[r²SCAN] Al4PN3 in P-43m, No. 215: volume = 13 Å³ per atom
[r²SCAN] MnP-type NiSi, +3% equibiaxial strain in (001): volume = 12 Å³ per atom [lab value: unstrained NiSi (Pnma): volume 12.10 Å³/atom (diffraction)]
[GGA-PBE] Ti3CaBa2O9 in Amm2, No. 38, +1.5% equibiaxial strain in (001): volume = 13 Å³ per atom
[GGA-PBEsol] pyrochlore Ta2Cd2O7: volume = 13 Å³ per atom [lab value: volume 12.71 Å³/atom (diffraction)]